compound	space group	case	method	remark	result	measured
Hf6In2N	P-3m1	-	r²SCAN+D3(BJ)	-	mean atomic volume 19.2 Å^3/atom	-
Cu2Zn3	Fdd2	(100) facet, 6.5-Å-thick slab	HSE06	doubtful: the cells may differ in a second way, such as a distortion that only some of them made, so their differences needn't come from the stated change	work function 4.68 eV	-
SrLaAuIn	F-43m	calcium dopant on a lanthanum site, 1/8 substitution	r2SCAN	-	cell parameter a 7.784 angstrom; doped-site bond distance d_avg, averaged over the 8 nearest neighbours 3.413 angstrom; change in cell volume per atom -0.359 %	-
KScO2	P63/mmc	(11-20) facet, 6.4-Å-thick slab	HSE06	-	theoretical energy gap 3.68 eV	-
Pd5Ag2	C2/c	(001) facet, 7.1-Å-thick slab	r2SCAN	-	E_surf 1.64 J/m2	-
cobalt (Co)	-	film, in (0001) orientation,, ≈10 Å thick, Co → Ir substitution at the outermost Co sites	LDA	-	average DOS within approximately ±0.2 eV of the Fermi level 1.127 states/eV per atom; spin polarization near EF -10.78 %; maximum spin magnetic moment on a single atom 1.679 μB	-
SrOs2O6	P-31m	(11-20) facet, 10.6-Å-thick slab	r2SCAN	doubtful: the cells may differ in a second way, such as a distortion that only some of them made, so their differences needn't come from the stated change	E_surf 0.71 J/m2	-
paolovite (Pd2Sn)	-	titanium dopant on a tin site, 1/8 substitution	r2SCAN	-	substitutional energy -0.22 eV	-
CdHg6ZnS8	P-42m	neutral Hg vacancy (site 1 of 3), 32-atom cell	HSE06	-	theoretical largest spacing between adjacent energy levels near the Fermi level 1.102 eV; theoretical ε(lowest unoccupied) − ε(highest occupied) 0.000 eV	-
Y2CoNiB2N2	P-4m2	neutral nickel vacancy, 32 atoms per supercell	PBEsol	-	avg. 1NN radial relaxation around the defect (+ outward, − inward) 0.072 angstrom; maximum atomic displacement in the host lattice 0.079 angstrom	-
BaAuP	P63/mmc	-	r2SCAN	-	cell parameter a 4.427 angstrom; c lattice constant 9.115 angstrom	a = 4.407, c = 8.998 Å (diffraction)
HgGa4P4Se	Cm	As substituting for P (site 1 of 4), 1 in 12	PET-OMat-S (machine-learned potential)	-	substitutional energy 0.12 eV	-
ScNb2Si2	P4/mbm	(100) surface, 17.1 Å film	WC	-	average DOS within approximately ±0.2 eV of the Fermi level 0.708 states/eV per atom	-
Sr2GaAl7	P-4m2	neutral Al-on-Ga antisite, 40-atom cell	optB88-vdW	-	average DOS within approximately ±0.4 eV of the Fermi level 0.265 states/eV per atom	-
MgIrP	Pnma	(100) facet, 9.5-Å-thick slab	HSE06	-	work function 4.39 eV	-
KMo2O2Cl7	C2/c	F substituting for Cl (site 4 of 4), 1 in 14	PBEsol0	-	theoretical largest spacing between adjacent energy levels near the Fermi level 3.265 eV; theoretical ε(lowest unoccupied) − ε(highest occupied) 3.265 eV; net spin magnetisation per cell 4 μB; maximum spin magnetic moment on a single atom 0.468 μB	-